{"compound": "Hf2Si (dihafnium silicide)", "space_group": "I4/mcm", "system": "beryllium at the silicon position (Be_Si), 1/8 substitution", "method": "optB86b-vdW", "remark": "doubtful: it includes the strain energy of another functional's geometry", "substitution energy [eV]": 2.01}
{"compound": "BaSn2Ge2", "space_group": "I4/mmm", "system": "neutral carbon interstitial (C_i), 25-atom simulation cell", "method": "GGA-PBEsol", "remark": "doubtful", "density of states within about 0.4 eV of the Fermi level [states/eV per atom]": 0.396}
{"compound": "Tl2HgGeTe4", "space_group": "I-42m", "system": "(100) surface, 8.3 Å film", "method": "r²SCAN", "ionization energy [eV]": 5.39}
{"compound": "ZnAs2", "space_group": "Pna21", "method": "r²SCAN", "formation energy [eV/atom]": -0.22, "expt.": "ZnAs2 (P21/c): formation enthalpy -7.6 kcal/mol (298 K)"}
{"compound": "tetragonal VIr (101)", "system": "film 13.1 angstroms in thickness", "method": "GGA-PBEsol", "work function [eV]": 4.60}
{"compound": "Zn3S2Se", "space_group": "P31m", "system": "antimony at the zinc position (Sb_Zn) (next to 4 S), with 16.7% antimony", "method": "CAM-B3LYP", "remark": "doubtful: the cells may be in different spin or electronic states, so their differences needn't come from the stated change", "net spin moment of the cell [μB]": 0.000, "largest spin moment on one atom [μB]": 0.000}
{"compound": "beta-InSe", "space_group": "P63/mmc", "system": "Au substituting for Se, 1 in 16", "method": "HSE06+D3(BJ)", "remark": "doubtful: it includes the strain energy of another functional's geometry", "substitution energy [eV]": 2.68}
{"compound": "Sr2Rh3PdGe4", "space_group": "P-4m2", "system": "neutral rhodium-on-germanium antisite (Rh_Ge) (site 3 of 3), 30-atom simulation cell", "method": "r2SCAN+SOC", "density of states within about 0.4 eV of the Fermi level [states/eV per atom]": 0.571}
{"compound": "MgAg2GeTe4", "space_group": "I-42m", "method": "mBEEF", "calculated band gap [eV]": 0.35}
{"compound": "RuPN", "space_group": "Pmn21", "method": "WC", "remark": "doubtful: it includes the strain energy of another functional's geometry", "energy of mixing from RuN2 and RuP2 in the Pnnm structure [meV/atom]": -40.92}
{"compound": "Ta8Sn", "space_group": "I4/mmm", "system": "(110) surface, 20.8 Å film", "method": "HSE12s", "calculated band gap [eV]": 0.00}
{"compound": "Zr3Pd2Zn7", "space_group": "C2/m", "system": "neutral zirconium monovacancy (V_Zr) (15-fold site), 36-atom simulation cell", "method": "GGA-PBEsol", "density of states within about 0.4 eV of the Fermi level [states/eV per atom]": 0.707}
{"compound": "KRuTeO6", "space_group": "P312", "system": "neutral oxygen monovacancy (V_O), relative to the pure elements, supercell of 27 atoms", "method": "r²SCAN", "remark": "not the ground state", "formation energy [eV]": 2.31}
{"compound": "BaAuZn2Ga", "space_group": "I4mm", "system": "calcium at the barium position (Ca_Ba), 1/5 substitution", "method": "GGA-PBEsol", "density of states within about 0.4 eV of the Fermi level [states/eV per atom]": 0.477}
{"compound": "α-tellurium(IV) oxide", "method": "HSE", "calculated widest gap near the Fermi level [eV]": 4.143, "calculated gap between filled and empty levels [eV]": 4.143, "expt.": "band gap 3.58 eV (powder, 295 K, diffuse reflectance)"}
{"compound": "MnPt5P", "space_group": "P4/mmm", "system": "neutral phosphorus interstitial (P_i), 28-atom simulation cell", "method": "PBEsol+DMFT", "largest lasting moment of a d shell in the paramagnet [μB]": 4.063, "largest instantaneous moment of a d shell [μB]": 4.145}
{"compound": "GaN (gallium mononitride)", "space_group": "P4_2/mnm", "method": "HSE", "lattice constant a [Å]": 5.469, "lattice constant c [Å]": 3.182}
{"compound": "ZnSnO3 (zinc tin trioxide)", "space_group": "R32", "method": "SevenNet-l3i5 (machine-learned potential)", "shear modulus (Hill average) [GPa]": 48.60, "Young's modulus (Hill average) [GPa]": 131.7, "elastic constant C11 [GPa]": 241.9, "elastic constant C12 [GPa]": 136.7, "elastic constant C13 [GPa]": 95.26, "elastic constant C33 [GPa]": 227.7}
{"compound": "Y2PbTe4", "space_group": "P-1", "system": "neutral tellurium monovacancy (V_Te) (5-fold site), relative to the pure elements, supercell of 35 atoms", "method": "GGA-PBEsol", "formation energy [eV]": 2.79}
{"compound": "Rb3KGa4H4", "space_group": "Pm", "method": "LDA", "calculated band gap [eV]": 0.00}
{"compound": "SrNiCuSi", "space_group": "R3m", "system": "(11-20) surface, 10.1 Å film", "method": "GGA-PBEsol", "surface energy [J/m2]": 1.30}
{"compound": "MnCr2TeO8", "space_group": "Cmmm", "method": "r2SCAN+rVV10", "remark": "not the ground state", "net magnetic moment [μB/atom]": 0.75}
{"compound": "Zr3TiN4", "space_group": "Cmmm", "system": "neutral nitrogen interstitial (N_i), 32-atom simulation cell", "method": "GGA-PBEsol", "density of states within about 0.4 eV of the Fermi level [states/eV per atom]": 0.328}
{"compound": "tetragonal antiperovskite Li2HOCl", "system": "neutral lithium monovacancy (V_Li), 40-atom simulation cell", "method": "r2SCAN+D3(BJ)", "remark": "doubtful", "largest shift of a host atom [Å]": 0.580}
{"compound": "Hf2VS4Te2", "space_group": "C2/m", "method": "PBEsol+DMFT", "largest lasting moment of a d shell in the paramagnet [μB]": 1.750, "largest instantaneous moment of a d shell [μB]": 2.281, "mass enhancement of the quasiparticles": 2.955}
{"compound": "LiYCu2P2", "space_group": "P-3m1", "method": "BEEF-vdW", "density of states within about 0.2 eV of the Fermi level [states/eV per atom]": 0.073}
{"compound": "PtAu", "space_group": "P6_3/mmc", "system": "neutral gold-on-platinum antisite (Au_Pt), Pt-rich case, periodic cell with 48 atoms", "method": "GGA-PBEsol", "formation energy [eV]": -0.12}
{"compound": "MgHfZn11", "space_group": "P-1", "system": "lithium at the zinc position (Li_Zn) (site 5 of 7), 1/22 substitution", "method": "HISS", "density of states within about 0.4 eV of the Fermi level [states/eV per atom]": 0.199}
{"compound": "CaScPt2Al (100)", "space_group": "I-4m2", "system": "film 8.3 angstroms in thickness", "method": "r2SCAN+SOC", "work function [eV]": 3.42}
{"compound": "Zr5AgIn4", "space_group": "P4/mmm", "method": "MACE-MPA-0 (machine-learned potential)", "elastic constant C44 [GPa]": 71.96, "Poisson's ratio (Hill average)": 0.306, "longitudinal speed of sound in a polycrystal [km/s]": 4.466, "transverse speed of sound in a polycrystal [km/s]": 2.360, "elastic Debye temperature [K]": 281.5}
{"compound": "perovskite potassium vanadium trifluoride", "space_group": "Pm-3m", "method": "TM", "remark": "not the ground state", "largest spin moment on one atom [μB]": 2.659}
{"compound": "CdZn4S3Te2 (010)", "space_group": "Imm2", "system": "film 6.1 angstroms in thickness", "method": "r²SCAN", "calculated smallest direct gap [eV]": 1.239}